Computed values

Compound	Symmetry	Case	Functional	Remark	Result	observed
WSSe	P-3m1, #164	-	PBE+D3(BJ)	-	volume per atom 18.9 Å³ per atom	-
SnWO5	C2, #5	-	AM05	-	mh* (harmonic average over directions) 3.020 m_e	-
LaCrGe3	P63/mmc, #194	-	PBE	-	lattice parameter a 6.208 Å; unit-cell edge length c 5.759 Å; mass density 7.062 g/cm³; mean nearest-neighbour distance 2.633 Å	a = 6.2, c = 5.766 Å (295 K, diffraction)
ordered Ga0.75Al0.25N	Cm, #8	+3% equibiaxial strain in (100)	GFN1-xTB (tight binding)	-	strain energy per atom 14.33 meV/atom; mean biaxial stress (tension positive) 5.672 GPa	-
indium monoselenide	-	two-dimensional structure, εxx = +4%, other strain components zero, x ∥ shortest lattice vector	PBEsol	-	electron band mass 0.33 m_e	-
Cd3CuO4	C2/m, #12	-	PBE	-	mean distance between the copper site and the 2 closest atoms 2.038 Å	-
La4MnOS6	P63mc	-	PET-OMat-S (machine-learned potential)	not the ground state; without LO-TO splitting	highest optical phonon frequency at Γ 358 cm^-1	-
Al4N3P	P-43m, #215	-	r2SCAN	without LO-TO splitting	highest optical phonon frequency at Γ 603 cm^-1	-
TaNb3As2P2	Cm	+2.25% biaxial strain in the (010) plane, other dimensions held	PET-OMat-S (machine-learned potential)	-	strain energy per atom 19.62 meV/atom; mean biaxial stress (tension positive) 7.814 GPa	-
ZrTiO4	Pmn21	-	r2SCAN	doubtful: it includes the strain energy of another functional's geometry	E_form -3.50 eV per atom	ZrTiO4 (Pbcn): formation enthalpy = -2024.1 kJ/mol (298 K)
SrSi2Ge	P4/mmm, #123	under 0.5 GPa	PBE+SOC	doubtful	density of states N(E) averaged over approximately EF ± 0.2 eV 0.262 states/eV per atom; avg. Fermi velocity vF 6.390 10⁵ m/s	-
NaCu2	Fd-3m, #227	in the NaAg2 lattice	LDA	-	νH -0.003; longitudinal sound velocity vl (polycrystalline) 2.883 km/s; transverse wave speed cT in a polycrystalline solid 2.042 km/s; elastic Debye temperature θD 245.2 K	-